Within HSE06 hybrid DFT, bismuth indium telluride (BiIn₂Te₄) (space group I4/m, no. 87) is found to have a theoretical least direct gap of 1.27 eV.

Within r2SCANh, ordered Be₂GaGe₁.₅Si₀.₅N₅ (space group C2, no. 5) is found to have a theoretical least direct gap of 4.35 eV and a density of 4.96 g/cm³.

Within HSE06 hybrid DFT, ordered ZnTe₀.₅Se₀.₅ (space group R3m, no. 160) is found to have a theoretical least direct gap of 1.55 eV. Measurements on ZnTe0.5Se0.5 (alloy, F-43m) find a band gap of 2.12 eV.

potassium thallium scandium sulfide (K₃TlSc₂S₆) (space group P3̄m1, no. 164) was studied in HSE06 hybrid DFT, where its theoretical least direct gap equals 2.35 eV and its density equals 3.52 g/cm³.

Within HSE06 hybrid DFT, Y₂SbTeCl (space group R3m, no. 160) is found to have a theoretical least direct gap of 2.01 eV and a theoretical band gap with spin-orbit coupling of 0.81 eV.

Within HSE06 hybrid DFT, B5C2 (space group P21/c) is found to have a theoretical least direct gap of 4.17 eV.

ZnMn2SiS5 (space group P21) was studied in r2SCAN+rVV10, where its theoretical least direct gap equals 2.53 eV.

Within HSE06 hybrid DFT, copper iron gallium sulfide (Cu₂FeGaS₄) (space group P2₁, no. 4) is found to have a theoretical least direct gap of 1.75 eV and a theoretical band gap with spin-orbit coupling of 1.68 eV.

Mg₂GeS₄ (space group Pnma, no. 62) was studied in HSE06 hybrid DFT, where its theoretical least direct gap equals 3.61 eV.

calcium yttrium sulfide (CaY₂S₄) (space group Cmmm, no. 65) was studied in HSE06 hybrid DFT, where its theoretical least direct gap equals 1.25 eV.

Zn₃O₂(CO₃) (space group C2, no. 5) was studied in r2SCAN+rVV10, where its theoretical least direct gap equals 1.49 eV.

Within HSE06 hybrid DFT, lithium beryllium phosphide (LiBeP) (space group P4/nmm, no. 129) is found to have a theoretical least direct gap of 2.23 eV.

Within HSE06+D3, zirconyl oxalate (ZrO(C₂O₄)) (space group C2/c, no. 15) is found to have a theoretical least direct gap of 4.66 eV and a density of 3.19 g/cm³.

bismuth niobate (BiNbO₄) (space group Cc, no. 9) was studied in HSE06 hybrid DFT, where its theoretical least direct gap equals 4.58 eV and its theoretical band gap with spin-orbit coupling equals 4.12 eV. In experiments on BiNbO4 (phase not stated), the band gap is 2.6 eV. In experiments on BiNbO4 (P-1), the optical gap is 3.36 eV (at an unstated temperature, by diffuse reflectance, on a polycrystal).

praseodymium ruthenium oxide (Pr₈Ru₄O₁₉) (space group P4̄, no. 81) was studied in HSE06 hybrid DFT (remark: 4f levels left out), where its theoretical least direct gap equals 1.62 eV.

Within HSE06 hybrid DFT, Ba2CePtO6 (space group Fm-3m) is found to have a theoretical least direct gap of 3.33 eV, a density of 7.93 g/cm³ and an energy above competing phases of -42 meV/atom.

sodium metaborate (NaBO₂) (space group R3̄c, no. 167) was studied in HSE06 hybrid DFT, where its theoretical least direct gap equals 6.04 eV.

Within HSE06 hybrid DFT, CuH (space group P63mc) is found to have a theoretical least direct gap of 2.43 eV.

lithium indium telluride (Li₅InTe₄) (space group P4̄2m, no. 111) was studied in HSE06 hybrid DFT, where its theoretical least direct gap equals 1.49 eV.

LaCoGeO₅ (space group P2₁2₁2₁, no. 19) (spin-restricted) was studied in r2SCAN+U+rVV10, where its theoretical least direct gap equals 2.51 eV.

Within r2SCAN+U+rVV10, LiNi3O6 (space group C2/m) is found to have a theoretical least direct gap of 1.12 eV.

Within HSE06 hybrid DFT, Na₁₅Sn₄ReO₁₈F₂ (space group P2, no. 3) is found to have a theoretical least direct gap of 1.63 eV and a theoretical band gap with spin-orbit coupling of 1.44 eV.

Within HSE06 hybrid DFT, ordered TiGe₁.₅Si₀.₅F₉ (space group P1̄, no. 2) is found to have a theoretical least direct gap of 5.17 eV.

Within HSE06 hybrid DFT, silver copper vanadium telluride (Ag₂CuVTe₄) (space group P4̄2m, no. 111) is found to have a theoretical least direct gap of 1.23 eV and a theoretical band gap with spin-orbit coupling of 1.03 eV.

Within r2SCAN meta-GGA, copper zirconium oxide (Cu₂ZrO₅) (space group P1̄, no. 2) is found to have a theoretical least direct gap of 0.72 eV.

strontium yttrium tin nitride (Sr₂YSnN₃) (space group P2₁/m, no. 11) was studied in r2SCAN meta-GGA, where its theoretical least direct gap equals 1.31 eV.

Ca2RuSbO7 (space group Imma) was studied in HSE06 hybrid DFT, where its theoretical least direct gap equals 2.40 eV.

sodium nickel hydride (Na₂NiH₆) (space group Fm3̄m, no. 225) was studied in r2SCANh, where its theoretical least direct gap equals 4.85 eV, its density equals 2.12 g/cm³ and its energy above competing phases equals -33 meV/atom.

Within HSE06 hybrid DFT, LiYZrON₂ (space group P3m1, no. 156) is found to have a theoretical least direct gap of 3.66 eV and a theoretical band gap with spin-orbit coupling of 2.99 eV.

ZnTi₂GeS₆ (space group Pna2₁, no. 33) was studied in r2SCAN+rVV10, where its theoretical least direct gap equals 0.25 eV.

sodium copper oxide (Na₁₁Cu₇O₁₂) (space group Cm, no. 8) was studied in r2SCAN+U, where its theoretical least direct gap equals 1.65 eV.

Within HSE06 hybrid DFT, CsRa₄B₃N₆ (space group Im3̄m, no. 229) is found to have a theoretical least direct gap of 3.21 eV.